Simulation summary

| crystal | space group | theory | calculated band gap E_g [eV] | expt. |
|---|---|---|---|---|
| β-LiSn | I4_1/amd | r2SCAN | 0.00 | LiSn (P2/m): band gap 0 eV (metallic, no gap) |
| C8H4F4N2O | P-1 | HSE06 | 4.59 | - |
| FeNbO4 | C2/m | GW (G₀W₀@r2SCAN) | 3.11 | FeNbO4 (alloy, Pbcn): band gap 2.08 eV (photoelectrochemical spectral response) |
| Fe6NiPt5 | Immm | HSE06 | 0.00 | - |
| BiVO4 | C2/c | r2SCAN | 3.57 | - |
| Ag2GaAlO4 | P-3m1 | HSE06 | 2.42 | - |
| Rb2CaBrCl3 | Immm | HSE06 | 5.98 | - |
| InSe3 | P1 | HSE06 | 1.72 | - |
| Ce2Ti2O5Se2 | I4/mmm | HSE06 | 0.34 | - |
| K2Zn2AsP | P-6m2 | HSE06 | 1.39 | - |
| C12H21NO | P2_1 | HSE06 | 5.32 | - |
| PdIrSbO6 | P-31c | HSE06 | 0.00 | - |
| Ag2ICl | I-42d | r2SCAN+rVV10 | 1.63 | - |
| RbCuZnSe2 | Cmme | HSE06 | 2.95 | - |
| Ag3SbO4 | P4_122 | HSE06 | 1.07 | - |
| 3R-MoSeS | R3m | HSE06 | 1.37 | MoSeS (Janus 1H monolayer, P3m1): optical gap 1.75 eV (monolayer, 77 K, photoluminescence) |
| Y5PtCu2 | I4/mcm | r2SCAN | 0.00 | - |
| RbCuIrCl6 | C2 | HSE06 | 1.76 | - |
| PtAgTlH6 | P312 | HSE06 | 1.50 | - |
| CuMnI4 | I-4 | HSE06 | 0.00 | - |
| KTlAgCl6 | C2 | r2SCAN+rVV10 | 0.65 | - |
| RuC4O4F6 | P-1 | HSE06 | 2.11 | - |
| EuNiN | P4_2/mmc | HSE06 | 0.00 | - |
| Na2BaOS | Cmcm | HSE06 | 3.65 | - |
| Ti2Ta4W3 | P-3m1 | r2SCAN | 0.00 | - |
| Ce3Ni13B2 | P6/mmm | r2SCAN | 0.00 | - |
| MgF2 | I41/amd | HSE06 | 9.45 | MgF2 (P42/mnm): band gap 12.4 eV (reflectance) |
| K2NaIBr6 | P-1 | HSE06 | 2.38 | - |
| K2Ga4O7 | P-31m | HSE06 | 4.89 | - |
| HfAuAl | F-43m | HSE06 | 0.94 | - |
| Gd4B4O11F2 | C2/c | HSE06 | 7.09 | - |
| Zn2TiF8 | C2/m | HSE06 | 5.77 | - |